First-principles data

We ran HSE06+BSE on MgCdZn4S6 (magnesium cadmium zinc sulfide) in Cm and found that its refractive index at λ = 589 nm from the Bethe–Salpeter equation is 2.532.
When BaMnOsO6 in P312 (-4.5% biaxial strain in the (0001) plane, other dimensions held) is calculated with DFT (r2SCAN), the net magnetic moment μ is 0.6 Bohr magnetons per atom.
We ran DFT-LDA on CuGeBi2 in I-42d (remark: doubtful: it includes the strain energy of another functional's geometry) and found that its E_f is 0.4 eV per atom.
We ran optPBE-vdW on CuAgIrBr6 (copper silver iridium bromide) in R3 (+2.4% biaxial strain in the (0001) plane, other dimensions held) and found that its N(E) within ~0.2 eV of EF is 0.926 states/eV per atom.
When ZrTiSe2Te2 in P3m1 (at 3 GPa) is calculated with HSE06+D3(BJ), the computed bandgap energy is 0.0 eV.
We ran PET-MAD-S 1.6 (machine-learned potential) on hexagonal CdTe and found that its atomic volume is 35 A^3/atom. Experimentally, CdTe (F-43m) has a volume of 34.01 Å³/atom (diffraction).
When trigonal Se (+3% shear strain between [11-20] and [0001]) is calculated with r2SCAN+D3(BJ) (remark: doubtful: it relaxed to a cell whose proportions differ from the given one's by over 8%), the computed bandgap energy is 1.0 eV. Measurements on unstrained Se (grey (trigonal), P3121) find a band gap of 1.8 eV.
We ran mBEEF on TaW2Se4Te2 in P3m1 and found that its N(E) within ~0.2 eV of EF is 0.517 states/eV per atom.
We ran DFT (PBEsol) on CuMoFe2Pt4 intermetallic in P4/mmm (+1.5% biaxial strain in the (001) plane, other dimensions held) and found that its net magnetic moment μ is 0.9 Bohr magnetons per atom.
We ran DFT (PBEsol) on Hf3ZrPd4Ge4 in Cm (+0.5% uniaxial strain along [100]) and found that its N(E) within ~0.4 eV of EF is 0.268 states/eV per atom, its elastic strain energy is 0.215 meV atom⁻¹ and its σ (uniaxial, tension positive) is 0.837 GPa.
When TeI in P-1 is calculated with r2SCAN+D3(BJ), the computed bandgap energy is 0.9 eV. Experimentally, TeI (α, P-1) has an optical gap of 1.32 eV (single crystal, 300 K, allowed transition, optical absorption).
We ran PET-MAD-S 1.6 (machine-learned potential) on Y2Cu4As5 (yttrium copper arsenide) in I4/mmm (+1.6% uniaxial strain along [110]) and found that its elastic strain energy is 1.482 meV atom⁻¹ and its σ (uniaxial, tension positive) is 1.611 GPa.
We ran rVV10 on C26H16Se2 in P21/c and found that its hole effective mass mh* harmonically averaged over directions is 2.781 m0, its Voigt–Reuss–Hill shear modulus is 4.12 GPa, its VRH-averaged elastic modulus E is 11.36 GPa and its polycrystalline Poisson's ratio ν (Hill average) is 0.377.
We ran hybrid DFT (HSE06) on CuInI4 (copper indium iodide) in C2/m (at 4 GPa) and found that its computed bandgap energy is 0.4 eV.
We ran r2SCAN+D3(BJ) on Ga4Al4Se7S in P3m1 and found that its electron effective mass is 0.53 m0.
When Na3BrI2 in P1 (Cm order with 56% unlike pairs) is calculated with DD-RSH-CAM, the computed bandgap energy is 6.5 eV.
We ran DFT (r2SCAN) on Ba4Hf3SnO12 (barium hafnium tin oxide) in P4/mmm and found that its atomic volume is 14 A^3/atom.
When TiV3C3 (titanium vanadium carbide) in R3m (+3% biaxial strain in the (0001) plane) is calculated with DFT (PBEsol), the atomic volume is 10 A^3/atom.
When TiV2NbO8 (titanium vanadium niobium oxide) in P2/m is calculated with WC, the net magnetic moment μ is 0.2 Bohr magnetons per atom.
We ran DFT (PBEsol) on BeCdSnO4 in I-4 and found that its C13 is 68.28 GPa, its C33 is 84.04 GPa, its C44 is 36.15 GPa, its polycrystalline Poisson's ratio ν (Hill average) is 0.330, its longitudinal acoustic velocity (polycrystalline average) is 4.968 km/s and its polycrystalline shear wave velocity is 2.502 km/s.
When Li2TlAsI6 in R-3 is calculated with MACE-MPA-0 (machine-learned potential), the E_f is -0.8 eV per atom.
We ran GLLB-SC on K2NiF4-type Ba2ZrO4 (+4.5% shear strain between [001] and [100]) (remark: doubtful) and found that its hole effective mass mh* harmonically averaged over directions is 1.735 m0.
We ran DFT (PBEsol) on MnNi2As (manganese nickel arsenide) in P4/mmm (-0.8% biaxial strain in the (001) plane) and found that its out-of-plane strain normal to (001) is 0.758 %.
When Ti4Mn intermetallic in I4/m is calculated with BEEF-vdW, the computed bandgap energy is 0.0 eV.